Computed values

Q: What does r2SCAN+D3(BJ) give for barium monoxide in P4/nmm (remark: doubtful)?
A: The lattice parameter a is 4.650 Å and the lattice parameter c is 3.687 Å.

Q: What does DFT-HSE06 give for HfPbO4 in P-4m2 (on the lattice of HfZrO4)?
A: The calculated direct band gap is 2.206 eV.

Q: What does DFT (LDA) give for Ga3PAs2 in Cc?
A: The effective mass of electrons is 0.05 m_e.

Task: estimate the PET-OMat-S+D3(BJ) (machine-learned potential) result for tungsten disulphide in P6_3/mmc.
Answer: volume 17.6 Å3/atom
When WS2 (P63/mmc) is measured, the volume is 17.68 Å³/atom (diffraction).

Task: estimate the DFT-PBEsol result for Fe4CoNi intermetallic in Amm2 (+2.25% shear deformation between [010] and [100]).
Answer: mean density of states in a window of roughly ±0.2 eV centred on E_F 0.952 states/eV per atom, DOS spin polarization near E_F -65.30 % and highest spin moment of any atom 2.709 μ_B

Task: estimate the DFT-PBE result for tetragonal CuMnAs in P4/nmm (-1.5% biaxial strain in the (001) plane).
Answer: lattice parameter a 3.628 Å, lattice parameter c 6.489 Å, density ρ 7.519 g/cm^3, ⟨d_NN⟩ 2.463 Å, shortest Mn nearest-neighbour distance 2.421 Å and maximum first-shell bond length around manganese 2.914 Å
Measurements on CuMnAs (P4/nmm) find a = 3.82, c = 6.318 Å (film, X-ray diffraction).

Q: What does DFT-PBE give for zinc(II) oxide (uniaxial strain ∥ [11-20]: +1%)?
A: The strain energy E_s is 0.444 meV per atom and the σ (uniaxial, tension positive) is 1.157 GPa.

Task: estimate the DFT-PBEsol result for Cu3Si in Fm-3m.
Answer: mean density of states in a window of roughly ±0.2 eV centred on E_F 0.221 states/eV per atom and average Fermi velocity 10.98 10⁵ m/s

Task: estimate the MACE-MPA-0 (machine-learned potential) result for K3PtO2 in P42/mnm.
Answer: E_f -1.09 eV/atom

Task: estimate the DFT-r2SCAN result for CaH2GeO4 in I-42d (at 6 GPa).
Answer: volume 9.7 Å3/atom

Q: What does DFT-PBE give for Cs2Cu2Br5I in Fmm2 (on the lattice of Cs2Au2Br5I)?
A: The effective mass of electrons is 1.01 m_e.

Q: What does DFT-PBEsol give for the magnesium zinc oxide MgZn3O4 in Pmm2 (uniaxial strain ∥ [100]: +1.6%)?
A: The volume is 11.9 Å3/atom.